Calculated properties

Calculations on wurtzite BP in P6_3mc (ε_[11-20] = +1.6%, uniaxial) with PBEsol yield a calculated smallest direct gap of 2.483 eV. In experiments on BP (F-43m), the smallest direct gap is 4.25 eV (film, photo- and electroreflectance).
With HSE06, we obtain for RaPdCl6 in R-3m a calculated smallest direct gap of 1.862 eV.
With evGW0@PBEsol, we obtain for In2C3N6 in C2/m (ε_[100] = -3%, uniaxial) a calculated smallest direct gap of 3.504 eV.
Calculations on TiPtSi in F-43m (ε_biax = -0.5% in the (001) plane) with DD-RSH-CAM yield a calculated smallest direct gap of 2.498 eV.
With DD-RSH-CAM+SOC, we obtain for InAl4P4As in R3m a calculated smallest direct gap of 2.825 eV.
Calculations on Ag3PS4 in Pmn2_1 (ε_biax = -0.5% in the (100) plane) with HISS yield a calculated smallest direct gap of 2.863 eV. Experiment gives unstrained Ag3PS4 (Pmn21) a band gap of 2.43 eV (powder, diffuse reflectance).
With HSE06, we obtain for CaHOBr in P6_3mc a calculated smallest direct gap of 5.684 eV.
With HSE06, we obtain for MgHgS2 in P3m1 a calculated smallest direct gap of 1.539 eV.
Calculations on H4SnNCl3 in R3 with DD-r2SCANH yield a calculated smallest direct gap of 4.867 eV.
Calculations on Sr2IrH5 in I4mm with HSE06 yield a calculated smallest direct gap of 1.252 eV and a hole mass (harmonic mean over directions) of 0.882 m_e.
Calculations on RbNbS3 in Cmc2_1 with r2SCAN yield a calculated smallest direct gap of 0.643 eV.
With DD-RSH-CAM, we obtain for spinel CdRh2O4 a calculated smallest direct gap of 3.631 eV.